DFT results

Task: estimate the AM05 result for NbMo in Cmmm, orthorhombic.
Answer: average DOS within approximately ±0.2 eV of the Fermi level 0.633 states/eV per atom and mean carrier speed at the Fermi energy 7.548 10⁵ m/s

Q: What does DFT-LDA give for KYS2 in R-3m, rhombohedral (on the lattice of KBiS2)?
A: The Hill shear modulus is 28.29 GPa, the aggregate Young's modulus Y (VRH) is 68.24 GPa, the elastic stiffness coefficient c11 is 86.56 GPa, the elastic stiffness coefficient c12 is 18.78 GPa and the elastic stiffness coefficient c13 is 18.25 GPa.

Task: estimate the DFT (PBEsol) result for a two-dimensional (2D) nanosheet of WMoTe4 (+0.75% uniaxial strain in its plane, at right angles to a shortest lattice vector).
Answer: EA 3.70 eV

Q: What does DFT (PBEsol) give for Cs3CuO in P63/mmc, hexagonal (-0.5% uniaxial strain along [1-100])?
A: The E(ε) − E(0) is 0.025 meV atom⁻¹.

Task: estimate the DFT (PBEsol) result for a two-dimensional (2D) nanosheet of HfNBr (hafnium nitride bromide).
Answer: calculated energy band gap 2.01 eV

Task: estimate the DFT (PBEsol) result for HfMn3Fe3SiGe5 in P2, monoclinic (-0.8% biaxial strain in the (100) plane).
Answer: lattice parameter a 4.950 Å, lattice parameter b 7.895 Å, cell parameter along the c axis 4.920 Å, density 8.925 g/cm3, ⟨d_NN⟩ 2.458 Å and shortest Ge nearest-neighbour distance 2.424 Å

Task: estimate the DFT (PBEsol) result for In2Ga3P2As3 in Imm2, orthorhombic (at 2 GPa).
Answer: volume per atom 23.1 Å³/atom

Task: estimate the PBE+D3(BJ) result for CdSnPBi in R3m, rhombohedral.
Answer: elastic stiffness coefficient c44 3.91 GPa

Task: estimate the HSEsol result for LaPtBi in F-43m (on the lattice of LuPtBi).
Answer: calculated min. direct gap 0.430 eV

Q: What does MACE-MPA-0 (machine-learned potential) give for Hf3W2N5 in R-3m, rhombohedral?
A: The Hill shear modulus is 95.04 GPa, the aggregate Young's modulus Y (VRH) is 256.5 GPa, the elastic stiffness coefficient c11 is 435.2 GPa, the elastic stiffness coefficient c12 is 236.3 GPa, the elastic stiffness coefficient c13 is 219.2 GPa and the elastic stiffness coefficient c33 is 351.6 GPa.

Task: estimate the HSE06@PBE result for BPS4 (boron thiophosphate) in I222, orthorhombic (+3.6% biaxial strain in the (001) plane).
Answer: calculated energy band gap 3.15 eV
Experiment gives unstrained BPS4 (alloy, Ibam) a band gap of 3.3 eV (UV-vis-NIR spectroscopy).

Task: estimate the DFT (PBEsol) result for Ga2PAs in P-4m2 (+1% biaxial strain in the (100) plane, other dimensions held) (remark: doubtful).
Answer: relative permittivity ε_r (electronic contribution, averaged over directions) 12.40 and zero-frequency electronic refractive index (directional average) 3.521

Q: What does SCAN give for cubic perovskite cesium copper trichloride?
A: The Hill-averaged Poisson ratio is 0.265, the longitudinal wave velocity of the polycrystalline aggregate is 4.201 km/s, the S-wave velocity of the polycrystalline material is 2.375 km/s and the θ_D from elastic constants is 273.5 K.
When CsCuCl3 (hexagonal perovskite, high-temperature phase, P63/mmc) is measured, the transverse speed of sound is 440 m/s (434 K, soft c44 mode, long-wavelength limit, just above Jahn-Teller transition, approximate, inelastic neutron scattering).

Q: What does PET-OMat-S (machine-learned potential) give for In2GaPAs2 in Immm, orthorhombic?
A: The wavenumber of the lowest-lying optical phonon at the Brillouin zone centre (negative if imaginary) is -125.7 1/cm.

Task: estimate the PBE+U result for Sr4Mn3F14 in P-62m.
Answer: net magnetic moment μ 0.24 μB/atom

Task: estimate the Stillinger-Weber (force field) result for Cd4SSe2Te in Pmm2, orthorhombic (-2% uniaxial strain along [010]).
Answer: E(ε) − E(0) 2.522 meV atom⁻¹ and uniaxial normal stress (compression negative) -1.423 GPa

Q: What does DFT-LDA give for 1T-PtSe2 in P-3m1 (remark: without LO-TO splitting)?
A: The highest optical phonon frequency at Γ is 221 1/cm.

Task: estimate the HSE06@PBE result for kyanite (Al2SiO5) in P-1, triclinic (+3% uniaxial strain along [001]).
Answer: calculated min. direct gap 7.630 eV
In the lab, unstrained Al2SiO5 (kyanite, P-1) shows a band gap of 9.4 eV (300 K, normal-incidence specular reflectance).

Task: estimate the DFT (PBE) result for W3Mo5N8 in Cm, monoclinic (+1.5% uniaxial strain along [001]).
Answer: largest Mo–ligand distance in the first coordination shell 2.280 Å and mean strain normal to the load axis -0.480 %

Q: What does r2SCAN meta-GGA give for CdMg2ZnS3Se in Cm, monoclinic (+1.2% biaxial strain in the (001) plane)?
A: The volume per atom is 23.4 Å³/atom.

Task: estimate the PBE+rVV10L result for As2Se3 (arsenic triselenide) in C2/m, monoclinic.
Answer: CBM effective mass 0.21 m₀
Experiment gives As2Se3 (phase not stated) an electron mass of 0.36 m_e.

Task: estimate the MACE-MPA-0+D3(BJ) (machine-learned potential) result for CdI2-type tin diselenide (+2.25% shear strain between [11-20] and [1-100]).
Answer: E(ε) − E(0) 1.224 meV atom⁻¹ and shear stress 0.678 GPa

Q: What does rev-vdW-DF2 give for NbWS4 in P-6m2 (+1.6% biaxial strain in the (0001) plane)?
A: The volume per atom is 19.1 Å³/atom.

Q: What does DFT (PBE) give for Cu3Fe2Ni5 in P4/mmm?
A: The average DOS within approximately ±0.2 eV of the Fermi level is 1.030 states/eV per atom, the spin polarisation near the Fermi level is -57.63 % and the maximum site-projected spin moment is 2.898 μB.

Task: estimate the PBE+D3(BJ) result for WReSSe3 in P3m1, trigonal.
Answer: volume per atom 19.1 Å³/atom

Q: What does DFT (PBEsol) give for Sb in Fm-3m?
A: The average DOS within approximately ±0.2 eV of the Fermi level is 0.689 states/eV per atom and the mean carrier speed at the Fermi energy is 14.00 10⁵ m/s.

Task: estimate the DFT (PBEsol) result for half-Heusler ScAuSn.
Answer: volume per atom 22.2 Å³/atom
As measured, it has a volume of 22.04 Å³/atom (diffraction).

Q: What does DFT-LDA give for Al2PAs in P3m1, trigonal?
A: The calculated min. direct gap is 1.896 eV.

Q: What does DFT (PBEsol) give for ZnSe (zinc selenide) (-1.5% biaxial strain in the (110) plane) (remark: doubtful)?
A: The relative permittivity ε_r (electronic contribution, averaged over directions) is 7.396 and the zero-frequency electronic refractive index (directional average) is 2.720.
Experiment gives unstrained ZnSe (F-43m) a refractive index of 2.41 (at 10600 nm). Experiment gives unstrained ZnSe (cubic, F-43m) an electronic permittivity of 5.9.

Q: What does DFT (PBEsol) give for ScSbO4 in I41/amd, tetragonal?
A: The wavenumber of the lowest-lying optical phonon at the Brillouin zone centre (negative if imaginary) is 42.58 1/cm, the relative permittivity ε_r (electronic contribution, averaged over directions) is 4.864, the zero-frequency electronic refractive index (directional average) is 2.205 and the birefringence (n_e − n_o) is 0.239.

Q: What does SevenNet-l3i5 (machine-learned potential) give for V2MnNi in P4/mmm, tetragonal (remark: without LO-TO splitting)?
A: The highest optical phonon frequency at Γ is 263 1/cm.

Q: What does PET-OMAD-S (machine-learned potential) give for ScTaC2 in R-3m, rhombohedral (+1.6% biaxial strain in the (0001) plane)?
A: The E(ε) − E(0) is 8.537 meV atom⁻¹ and the mean in-plane stress (negative in compression) is 7.302 GPa.